tetragonal Ga4 La1 (space group I4/mmm, No. 139) was studied in PBEsol, where its ρel-ph (T = 300 K, lowest-resistivity direction) equals 18.42 μΩ·cm, its resistivity anisotropy ρ_max/ρ_min equals 2.83, its resistivity due to phonon scattering at 77 K, calculated with Ziman's formula equals 4.85 μΩ·cm, its phonon-limited TCR at 300 K equals 0.35 % per K, its Drude transport lifetime τtr at T = 300 K equals 8.2 fs and its plasma frequency (PBEsol) equals 5.04 eV.
Within PBEsol, LiYCu2P2 (space group P-3m1) is found to have a ρel-ph (T = 300 K, lowest-resistivity direction) of 24.79 μΩ·cm, a resistivity anisotropy ρ_max/ρ_min of 1.19, a resistivity due to phonon scattering at 77 K, calculated with Ziman's formula of 3.76 μΩ·cm, a phonon-limited TCR at 300 K of 0.379 % per K, a Drude transport lifetime τtr at T = 300 K of 32.9 fs and a plasma frequency (PBEsol) of 2.31 eV.
Within r2SCAN, Li2Pt2H3 (space group Cmmm) is found to have a ρel-ph (T = 300 K, lowest-resistivity direction) of 3.05 μΩ·cm.
tetragonal Li1 Rh1 Sb1 (space group P4/nmm, No. 129) was studied in r2SCAN, where its ρel-ph (T = 300 K, lowest-resistivity direction) equals 41.55 μΩ·cm.
tetragonal ZrSiTe (zirconium silicon telluride) (space group P4/nmm, No. 129) was studied in PBEsol, where its ρel-ph (T = 300 K, lowest-resistivity direction) equals 16.42 μΩ·cm, its resistivity anisotropy ρ_max/ρ_min equals 4.31, its resistivity due to phonon scattering at 77 K, calculated with Ziman's formula equals 2.63 μΩ·cm, its phonon-limited TCR at 300 K equals 0.39 % per K, its Drude transport lifetime τtr at T = 300 K equals 49.1 fs and its plasma frequency (PBEsol) equals 2.12 eV.
Re2O5 (space group Cmmm) was studied in PBEsol, where its ρel-ph (T = 300 K, lowest-resistivity direction) equals 2.94 μΩ·cm, its resistivity anisotropy ρ_max/ρ_min equals 82.17, its resistivity due to phonon scattering at 77 K, calculated with Ziman's formula equals 0.53 μΩ·cm, its phonon-limited TCR at 300 K equals 0.515 % per K, its Drude transport lifetime τtr at T = 300 K equals 26.9 fs and its plasma frequency (PBEsol) equals 4.85 eV.
Within r2SCAN, Sr3Al2Ge2 (space group Immm) is found to have a ρel-ph (T = 300 K, lowest-resistivity direction) of 38.72 μΩ·cm, a resistivity anisotropy ρ_max/ρ_min of 16.54, a ρph(77 K) from Ziman's formula with r2SCAN of 10.19 μΩ·cm, a phonon-limited temperature coefficient of resistivity α (r2SCAN, 300 K) of 0.363 % per K, a Drude relaxation time at 300 K (r2SCAN) of 14.0 fs and an unscreened plasma frequency ωp from the r²SCAN functional of 2.33 eV.
Within r2SCAN, cubic ReO3 (space group Pm-3m) is found to have a ρel-ph (T = 300 K, lowest-resistivity direction) of 5.96 μΩ·cm, a resistivity anisotropy ρ_max/ρ_min of 1.00, a ρph(77 K) from Ziman's formula with r2SCAN of 0.34 μΩ·cm, a phonon-limited temperature coefficient of resistivity α (r2SCAN, 300 K) of 0.56 % per K, a Drude relaxation time at 300 K (r2SCAN) of 23.8 fs and an unscreened plasma frequency ωp from the r²SCAN functional of 5.88 eV. As measured, it has a plasma energy of 5.5 eV.
hexagonal Be2 Pd3 Sr1 (space group P6/mmm, No. 191) was studied in PBEsol, where its ρel-ph (T = 300 K, lowest-resistivity direction) equals 4.70 μΩ·cm, its resistivity anisotropy ρ_max/ρ_min equals 3.55, its resistivity due to phonon scattering at 77 K, calculated with Ziman's formula equals 1.38 μΩ·cm, its phonon-limited TCR at 300 K equals 0.39 % per K, its Drude transport lifetime τtr at T = 300 K equals 19.8 fs and its plasma frequency (PBEsol) equals 5.23 eV.
Within PBEsol, ThGa2 (space group I41/amd) is found to have a ρel-ph (T = 300 K, lowest-resistivity direction) of 27.62 μΩ·cm, a resistivity anisotropy ρ_max/ρ_min of 1.13, a resistivity due to phonon scattering at 77 K, calculated with Ziman's formula of 5.46 μΩ·cm, a phonon-limited TCR at 300 K of 0.35 % per K, a Drude transport lifetime τtr at T = 300 K of 64.2 fs and a plasma frequency (PBEsol) of 1.63 eV.
tetragonal Pd2 Zn1 (space group I4/mmm, No. 139) was studied in PBEsol, where its ρel-ph (T = 300 K, lowest-resistivity direction) equals 2.56 μΩ·cm, its resistivity anisotropy ρ_max/ρ_min equals 1.25, its resistivity due to phonon scattering at 77 K, calculated with Ziman's formula equals 0.46 μΩ·cm, its phonon-limited TCR at 300 K equals 0.357 % per K, its Drude transport lifetime τtr at T = 300 K equals 40.6 fs and its plasma frequency (PBEsol) equals 6.64 eV.
Within r2SCAN, rock-salt tin monoarsenide (space group Fm-3m, No. 225) is found to have a ρel-ph (T = 300 K, lowest-resistivity direction) of 9.39 μΩ·cm, a resistivity anisotropy ρ_max/ρ_min of 1.00, a ρph(77 K) from Ziman's formula with r2SCAN of 1.69 μΩ·cm, a phonon-limited temperature coefficient of resistivity α (r2SCAN, 300 K) of 0.35 % per K, a Drude relaxation time at 300 K (r2SCAN) of 6.7 fs and an unscreened plasma frequency ωp from the r²SCAN functional of 8.80 eV.
hexagonal Cu4 K1 Sr3 (space group P-6m2, No. 187) was studied in r2SCAN, where its ρel-ph (T = 300 K, lowest-resistivity direction) equals 10.45 μΩ·cm, its resistivity anisotropy ρ_max/ρ_min equals 1.25, its ρph(77 K) from Ziman's formula with r2SCAN equals 2.20 μΩ·cm, its phonon-limited temperature coefficient of resistivity α (r2SCAN, 300 K) equals 0.35 % per K, its Drude relaxation time at 300 K (r2SCAN) equals 28.7 fs and its unscreened plasma frequency ωp from the r²SCAN functional equals 3.90 eV.
trigonal Al1 Li1 Zn2 (space group P-3m1, No. 164) was studied in r2SCAN, where its ρel-ph (T = 300 K, lowest-resistivity direction) equals 6.92 μΩ·cm, its resistivity anisotropy ρ_max/ρ_min equals 1.85, its ρph(77 K) from Ziman's formula with r2SCAN equals 1.37 μΩ·cm, its phonon-limited temperature coefficient of resistivity α (r2SCAN, 300 K) equals 0.37 % per K, its Drude relaxation time at 300 K (r2SCAN) equals 9.9 fs and its unscreened plasma frequency ωp from the r²SCAN functional equals 7.78 eV.
LaBiTe (space group P4/nmm) was studied in PBEsol, where its ρel-ph (T = 300 K, lowest-resistivity direction) equals 16.46 μΩ·cm and its resistivity anisotropy ρ_max/ρ_min equals 5.08.
Ti₂SiC MAX phase was studied in PBEsol, where its ρel-ph (T = 300 K, lowest-resistivity direction) equals 13.71 μΩ·cm, its resistivity anisotropy ρ_max/ρ_min equals 1.09, its resistivity due to phonon scattering at 77 K, calculated with Ziman's formula equals 1.30 μΩ·cm, its phonon-limited TCR at 300 K equals 0.425 % per K, its Drude transport lifetime τtr at T = 300 K equals 16.0 fs and its plasma frequency (PBEsol) equals 4.66 eV.
Within PBEsol, tetragonal HfSiTe (hafnium silicon telluride) (space group P4/nmm, No. 129) is found to have a ρel-ph (T = 300 K, lowest-resistivity direction) of 11.66 μΩ·cm, a resistivity anisotropy ρ_max/ρ_min of 6.93, a resistivity due to phonon scattering at 77 K, calculated with Ziman's formula of 2.03 μΩ·cm, a phonon-limited TCR at 300 K of 0.39 % per K, a Drude transport lifetime τtr at T = 300 K of 26.6 fs and a plasma frequency (PBEsol) of 3.36 eV.
tetragonal Tc1 Ti2 W4 (space group I4/mmm, No. 139) was studied in PBEsol, where its ρel-ph (T = 300 K, lowest-resistivity direction) equals 6.69 μΩ·cm, its resistivity anisotropy ρ_max/ρ_min equals 2.04, its resistivity due to phonon scattering at 77 K, calculated with Ziman's formula equals 0.98 μΩ·cm, its phonon-limited TCR at 300 K equals 0.38 % per K, its Drude transport lifetime τtr at T = 300 K equals 17.5 fs and its plasma frequency (PBEsol) equals 5.88 eV.
orthorhombic B2 Hf1 Mo1 (space group Amm2, No. 38) was studied in PBEsol, where its ρel-ph (T = 300 K, lowest-resistivity direction) equals 12.08 μΩ·cm, its resistivity anisotropy ρ_max/ρ_min equals 1.76, its resistivity due to phonon scattering at 77 K, calculated with Ziman's formula equals 1.39 μΩ·cm, its phonon-limited TCR at 300 K equals 0.447 % per K, its Drude transport lifetime τtr at T = 300 K equals 39.6 fs and its plasma frequency (PBEsol) equals 2.78 eV.
Within r2SCAN, tetragonal H4 Li2 Na2 Pd1 (space group I4/mmm, No. 139) is found to have a ρel-ph (T = 300 K, lowest-resistivity direction) of 21.60 μΩ·cm, a resistivity anisotropy ρ_max/ρ_min of 456.35, a ρph(77 K) from Ziman's formula with r2SCAN of 3.44 μΩ·cm, a phonon-limited temperature coefficient of resistivity α (r2SCAN, 300 K) of 0.494 % per K, a Drude relaxation time at 300 K (r2SCAN) of 33.3 fs and an unscreened plasma frequency ωp from the r²SCAN functional of 2.13 eV.
Within PBEsol, orthorhombic Cu1 Pd1 Zn1 (space group Cmmm, No. 65) is found to have a ρel-ph (T = 300 K, lowest-resistivity direction) of 3.10 μΩ·cm, a resistivity anisotropy ρ_max/ρ_min of 2.06, a resistivity due to phonon scattering at 77 K, calculated with Ziman's formula of 0.78 μΩ·cm, a phonon-limited TCR at 300 K of 0.35 % per K, a Drude transport lifetime τtr at T = 300 K of 22.7 fs and a plasma frequency (PBEsol) of 6.96 eV.
RhSb (space group Pnma) was studied in r2SCAN, where its ρel-ph (T = 300 K, lowest-resistivity direction) equals 25.12 μΩ·cm.
tetragonal Ni1 Pd1 Zn2 (space group I4/mmm, No. 139) was studied in r2SCAN, where its ρel-ph (T = 300 K, lowest-resistivity direction) equals 2.64 μΩ·cm, its resistivity anisotropy ρ_max/ρ_min equals 1.96, its ρph(77 K) from Ziman's formula with r2SCAN equals 0.67 μΩ·cm, its phonon-limited temperature coefficient of resistivity α (r2SCAN, 300 K) equals 0.36 % per K, its Drude relaxation time at 300 K (r2SCAN) equals 26.7 fs and its unscreened plasma frequency ωp from the r²SCAN functional equals 6.84 eV.
LiNi2Al3 (space group P-3m1) was studied in PBEsol, where its ρel-ph (T = 300 K, lowest-resistivity direction) equals 7.02 μΩ·cm, its resistivity anisotropy ρ_max/ρ_min equals 1.87, its resistivity due to phonon scattering at 77 K, calculated with Ziman's formula equals 0.85 μΩ·cm, its phonon-limited TCR at 300 K equals 0.40 % per K, its Drude transport lifetime τtr at T = 300 K equals 21.9 fs and its plasma frequency (PBEsol) equals 5.19 eV.